cadmium indium aluminum oxide (CdInAlO₄) (R3m, #160), under biaxial strain of +1.6% in the (11-20) plane
functional: DFT-PBEsol
volume: 12 Å³ per atom

anatase-type stannic oxide (I4₁/amd, #141)
functional: DFT (LDA)
volume: 14 Å³ per atom
experimental value: SnO2 (P42/mnm): volume 11.92 Å³/atom (diffraction)